First-principles data

hexagonal Mo2 Se1 Te3 [P63/mmc] by r2SCAN+rVV10 => bulk modulus B 41 GPa
monoclinic Hf1 Mo7 S16 [Cm] by r2SCAN+D4 => bulk modulus B 55 GPa
beta-iron tetraphosphide [C2/c] by r²SCAN => bulk modulus B 147 GPa
triclinic B2 Pd13 [P-1] by r²SCAN => bulk modulus B 174 GPa
tetragonal Ag1 In2 P1 Se2 [I-4m2] by r2SCAN+rVV10 => bulk modulus B 59 GPa
pyrite-type platinum dioxide by r²SCAN => bulk modulus B 289 GPa [expt.: bulk modulus = 314 GPa]
rhombohedral B2 Ba3 Rh7 [R-3m] by r²SCAN => bulk modulus B 113 GPa
orthorhombic Cr1 Cu1 Hf1 Se4 [Imma] by r²SCAN => bulk modulus B 77 GPa
Cs2Pd2Hg [Immm] by r²SCAN => bulk modulus B 30 GPa
monoclinic Al7 Mn1 O32 W8 [Cm] by r2SCAN+U => bulk modulus B 212 GPa
Ti3TaC2 [R-3m] by r²SCAN => bulk modulus B 167 GPa
Ti3CSe [Cmcm] by r²SCAN => bulk modulus B 154 GPa
tetragonal Dy1 Ir2 Si2 [P4/nmm] by r²SCAN => bulk modulus B 196 GPa
monoclinic In15 Ir1 S8 Se16 [Cm] by r2SCAN+rVV10 => bulk modulus B 17 GPa
cubic O3 Pb2 Rb2 [I213] by r²SCAN => bulk modulus B 22 GPa
fluorite-type lutetium dihydride by r²SCAN => bulk modulus B 97 GPa
monoclinic Ga1 Hf6 N3 [P21/m] by r²SCAN => bulk modulus B 172 GPa
orthorhombic lanthanum lutetium oxide by r²SCAN => bulk modulus B 155 GPa
orthorhombic C4 Fe1 Tb2 [Ibam] by r2SCAN+rVV10 => bulk modulus B 157 GPa
WIr2Zn [P4/mmm] by r²SCAN => bulk modulus B 272 GPa
Ta11OsSi24 [C2] by r²SCAN => bulk modulus B 199 GPa
tetragonal Hf1 Sb1 Sc1 [I4/mmm] by r2SCAN+rVV10 => bulk modulus B 96 GPa
rhombohedral Co2 Ni3 [R-3m] by r²SCAN => bulk modulus B 222 GPa
rhombohedral Hf1 N2 Sc2 [R-3m] by r²SCAN => bulk modulus B 143 GPa
tetragonal N1 Ti1 V1 [P4/nmm] by r²SCAN => bulk modulus B 242 GPa
BaMnPF [P4/nmm] by r2SCAN+rVV10 => bulk modulus B 60 GPa
orthorhombic Ba2 P3 Pd3 [Immm] by r²SCAN => bulk modulus B 88 GPa
monoclinic O7 Sc2 Sn2 [P21/m] by r2SCAN+rVV10 => bulk modulus B 66 GPa
hexagonal Hf4 In1 N3 [P63/mmc] by r²SCAN => bulk modulus B 198 GPa
monoclinic Ni6 Ti1 Zn5 [P2/m] by r²SCAN => bulk modulus B 171 GPa
ilmenite-type zinc metatitanate [R-3] by r²SCAN => bulk modulus B 194 GPa
triclinic Ag8 Hg16 In7 Se32 Tc1 [P1] by r2SCAN+rVV10 => bulk modulus B 40 GPa